compound	case	functional	lattice thermal conductivity along the most conductive direction at 300 K (BTE, r2SCAN) [W/(m K)]	isotope-pure κph at T = 300 K, averaged over directions (BTE, r2SCAN) [W/(m K)]	fractional four-phonon contribution to the inverse lifetime of heat-carrying phonons at 300 K from Boltzmann transport theory at the r2SCAN level [%]	κ-weighted median phonon MFP (r2SCAN, BTE, 300 K) [nm]	a-axis lattice thermal conductivity at 300 K (r2SCAN, phonon BTE) [W/(m K)]	b-axis κl at T = 300 K obtained by solving the BTE with the r²SCAN functional [W/(m K)]	lab value
γ-Y2Si2O7	temperature: 300	r2SCAN meta-GGA	6.21	5.73	13.4	35.0	5.59	5.60	Y2Si2O7 (C2/m): thermal conductivity = 6.3 W/(m K) (polycrystal, 295 K, steady-state thermoreflectance)